In experiments on In0.2Ga0.8N (alloy, P63mc), the band gap is 2.66 eV (film, 45 nm, band-edge photoluminescence peak). With DFT-PBEsol, we obtain for ordered In0.2Ga0.8N (R3m, rhombohedral) a theoretical smallest direct gap of 0.628 eV.